Calculated properties

Formula; Space group; Functional; Result; experiment
Cd2As3I; C2/c; r2SCAN+rVV10; calculated minimum vertical band gap in the presence of SOC 1.47 eV; -
wurtzite zinc polonide; -; r2SCAN+rVV10; mean atomic volume 31 Å3/atom; ZnPo (F-43m): volume 31.39 Å³/atom (diffraction)
VFeGe; C2/m; r²SCAN; "Fe-site Vzz 3.44 ×10²¹ V/m²; η of the EFG at Fe 0.64; Ge-site Vzz 6.33 ×10²¹ V/m²; η of the EFG at Ge 0.26; size of the Ge NMR quadrupolar coupling CQ 30.0 MHz; position of the highest-frequency peak in the germanium NQR spectrum 4.97 MHz"; -
tetragonal HfMoN; P4/nmm; r²SCAN; bulk modulus K 268 GPa; -
tetragonal gadolinium oxychloride; P4/nmm; r²SCAN; "average Bader volume per Gd atom 15.1 Å³; average Bader volume per O atom 12.1 Å³; average Bader volume per Cl atom 25.1 Å³"; -
orthorhombic CsAgInF6; Imma; r²SCAN; "energy above the convex hull 36 meV per atom; cohesive energy 3.63 eV/atom; density 4.61 g/cm3"; -
tetragonal Ru2TiAl; P4/mmm; r²SCAN; resistivity–mean free path product along the worst axis 10.5 ×10⁻¹⁶ Ω m²; -
monoclinic C4H10Co2Cs2O12P4; P2_1/c; r2SCAN+rVV10 shifted to the HSE06 gap; "long-wavelength refractive index 1.58; ε∞ 2.50; refractive index at 589 nm 1.59; Δn (long-wavelength limit) 0.022; optical birefringence at 589 nm 0.023; Abbe number 78"; -
Sc4CoNi2Rh; R-3m; r²SCAN; "reflectance (λ = 450 nm) 37 %; reflectance (λ = 550 nm) 40 %; reflectance (λ = 633 nm) 46 %; reflectance (λ = 650 nm) 48 %"; -
BaLaAuTe3; Cmcm; r2SCAN+SOC; "spin splitting of the valence band 0.00 meV; valence-band linear Rashba/Dresselhaus spin-splitting coefficient 0.00 eV Å; SOC-induced conduction-band spin splitting 0.00 meV; conduction-band spin-splitting coefficient α 0.00 eV Å"; -
Ca2LaMn2O7; Cmcm; r2SCAN+U; E_f -2.9 eV/atom; -
orthorhombic V5Ru6Rh; Immm; r²SCAN; "average Bader volume per V atom 9.2 Å³; average Bader volume per Ru atom 16.7 Å³; average Bader volume per Rh atom 15.5 Å³"; -
monoclinic KOsOF4; C2/m; r²SCAN; m*h,b 0.24 m0; -
Ba2SrPt2; P4/mbm; r²SCAN; "optical absorption per unit volume of a small spherical particle in water between 400 and 700 nm 16 μm²/μm³; optical absorption per unit volume of a small spherical particle in water between 700 and 1350 nm 8.5 μm²/μm³"; -
orthorhombic CaIrAl4; Pmma; r²SCAN; mean atomic volume 19 Å3/atom; -
orthorhombic HfVFe; Imma; r²SCAN; "D(EF) with spin-orbit interaction 0.62 per eV per atom; atomization energy per atom with SOC 5.25 eV/atom"; -
triclinic C26H26Br2CuN6O2S2; P-1; r2SCAN+rVV10; net magnetization 0.018 T; -
tetragonal LaYSb; I4/mmm; r2SCAN+rVV10; "plasma energy 3.39 eV; rms Fermi velocity ⟨v_F²⟩^(1/2) 4.20 ×10⁵ m/s; bulk resistivity × electron mean free path 19.7 ×10⁻¹⁶ Ω m²; minimum unscreened plasma frequency 2.01 eV; largest principal value of ωp 3.91 eV; resistivity–mean free path product along the best axis 15.6 ×10⁻¹⁶ Ω m²"; -
trigonal RbKAg2Po2; P-3m1; r2SCAN+rVV10; "nearest-neighbour Ag–Po distance 2.84 Å; nearest-neighbour K–Ag distance 3.65 Å; nearest-neighbour Rb–Po distance 3.81 Å"; -
orthorhombic LaCo2Zn5; Immm; r²SCAN; "reflectance (λ = 450 nm) 59 %; reflectance (λ = 550 nm) 67 %; reflectance (λ = 633 nm) 65 %; reflectance (λ = 650 nm) 66 %"; -
YRhBi2; P4/nmm; r2SCAN+rVV10; "bismuth 6p occupation number per atom 3.3; DOS-weighted average of E − EF over occupied Bi 6p states -3.25 eV"; -
orthorhombic Ta6NbIr; Cmmm; r²SCAN; "reflectance (λ = 450 nm) 57 %; reflectance (λ = 550 nm) 60 %; reflectance (λ = 633 nm) 62 %; reflectance (λ = 650 nm) 63 %"; -
orthorhombic K2GeF4; Cmcm; r²SCAN; E_f -2.7 eV/atom; -
triclinic C30H24Cl6N4O8Zn2; P-1; r2SCAN+rVV10; "elastic stiffness constant C45 -3.2 GPa; elastic stiffness constant C46 0.4 GPa; elastic stiffness constant C56 -3.3 GPa"; -